Simulation summary

formula  symmetry  system  theory  volume [Å³/atom]  measured
BeBaH2F2  Pnma  -  r2SCAN0  13  -
Ir2AgP2Cl  P4/nmm  -  r2SCAN  20  -
GdK3Br6  P21/c  -  r2SCAN  36  -
Pb5O8  C2/m  -  r2SCAN  17  -
TlLa2SbO6  P21/c  -  r2SCAN  16  -
InAuTe2  I-42d  -  r2SCAN+rVV10  33  -
ScHf5S8  C2/m  -  r2SCAN  19  -
ZrY6Te7  R-3  -  r2SCAN+rVV10  28  -
NaCuSe  P63/mmc  -  r2SCAN  20  NaCuSe (P4/nmm): volume 19.11 Å³/atom (diffraction)
GaAlNH3Se3  P21  -  rev-vdW-DF2  18  -
TlCdHgNbZr4B8  P3m1  -  PBEsol  13  -
ThCs2Se3  P21/m  -  HSEsol  37  -
silicon hexaboride (SiB6)  R-3m  -  r2SCAN  9  SiB6 (Pm-3m): volume 10.06 Å³/atom (diffraction)
Sc4As2O  I4/mmm  -  r2SCAN  18  -
Sn14Al27AgTe14  P1  -  HSEsol  29  -
BaCdSe2  Pnma  -  LAK  32  -
HfTi2O6  P321  -  r2SCAN+rVV10  11  -
ZrLu2N2  P-3m1  -  r2SCAN+rVV10  16  -
Rh53Gd25  R3  -  r2SCAN  18  -
Hf3N4  C2/m  -  r2SCAN  13  Hf3N4 (I-43d): volume 10.75 Å³/atom (diffraction)
Pt7Lu  Fm-3m  -  r2SCAN  16  -
Al3SbP2  Cmc21  -  r2SCAN+rVV10  23  -
KPt2  Fd-3m  no spin  r2SCAN  19  -
B3ON2F  P212121  -  r2SCAN+rVV10  10  -